Computed values

Q: What does r2SCAN give for tetragonal Al2CuMo in P4/mmm (-1.2% (100) biaxial strain)?
A: The volume is 13.8 Å³ per atom.

Task: estimate the MEAM (force field) result for cubic NiCo in Pm-3m.
Answer: volume 11.0 Å³ per atom

Q: What does HSE06+D3 give for beta-GaS in P63/mmc?
A: The volume is 22.0 Å³ per atom.
When it is measured, the volume is 21.57 Å³/atom (diffraction).

Q: What does PBEsol give for rhombohedral Au3La3AsP2H3 in R3?
A: The volume is 17.4 Å³ per atom.

Q: What does HSE06 give for hexagonal MoAs (molybdenum monoarsenide) in P6_3/mmc?
A: The volume is 15.8 Å³ per atom.

Q: What does HSE06 give for orthorhombic Pt5Hf3 in Pbam?
A: The volume is 17.4 Å³ per atom.

Q: What does SevenNet-l3i5 (machine-learned potential) give for Heusler Co2MnGa in Fm-3m?
A: The volume is 11.7 Å³ per atom.

Task: estimate the HSE06 result for orthorhombic ZnSr3O4 in Amm2 (remark: doubtful: two programs disagree under PBEsol).
Answer: volume 19.6 Å³ per atom

Q: What does PBEsol give for tetragonal CuCoO4 in I4_1md (under an applied pressure of 16 GPa)?
A: The volume is 8.4 Å³ per atom.

Task: estimate the HSE06 result for triclinic In2AuCuPd6 in P-1 (-0.8% (001) biaxial strain).
Answer: volume 15.7 Å³ per atom

Task: estimate the PET-OMat-S (machine-learned potential) result for hexagonal AlNiPdTi in P-6m2 (+2% (10-10) biaxial strain).
Answer: volume 15.1 Å³ per atom

Task: estimate the SevenNet-l3i5 (machine-learned potential) result for tetragonal CuPd2Zr in I4/mmm (-1.5% (110) biaxial strain).
Answer: volume 15.8 Å³ per atom

Q: What does r2SCAN give for NbWMn2 in Pm-3m?
A: The volume is 13.7 Å³ per atom.

Q: What does r2SCAN give for monoclinic Ag5Sc in C2/m (-1% (010) biaxial strain)?
A: The volume is 17.8 Å³ per atom.

Q: What does CHGNet 0.3.0 (machine-learned potential) give for rhombohedral PtB2SiO6 in R-3?
A: The volume is 9.1 Å³ per atom.

Q: What does r2SCAN+D3(BJ) give for monoclinic Sn4HfS8Se2 in C2/m?
A: The volume is 23.7 Å³ per atom.

Task: estimate the r2SCAN result for PoCl2 in Fm-3m.
Answer: volume 28.9 Å³ per atom
When PoCl2 (Pmmm) is measured, the volume is 23.77 Å³/atom (diffraction).

Task: estimate the HSE06 result for tetragonal AuGdMg2 in I4/mmm.
Answer: volume 21.0 Å³ per atom

Task: estimate the r2SCAN+D3(BJ) result for cubic Ne (neon) in Fm-3m (under an applied pressure of 4.5 GPa) (remark: doubtful: two programs disagree under rVV10).
Answer: volume 12.4 Å³ per atom

Q: What does r2SCAN give for orthorhombic Mn2MoMgB4 in Pmmm?
A: The volume is 9.6 Å³ per atom.

Q: What does vdW-DF-C09 give for hexagonal PdKCsSi2 in P-6m2?
A: The volume is 38.8 Å³ per atom.

Task: estimate the TM result for tetragonal TiCu2Ag2S4 in I-42m.
Answer: volume 19.4 Å³ per atom

Q: What does LDA give for tetragonal HCl (hydrogen chloride) in I4mm (under an applied pressure of 1.5 GPa)?
A: The volume is 14.4 Å³ per atom.
As measured, HCl (Cmc21) at ambient pressure has a volume of 19.77 Å³/atom (diffraction).

Q: What does HSE12s+SOC give for CoAu3Al4 in P-3m1?
A: The volume is 16.9 Å³ per atom.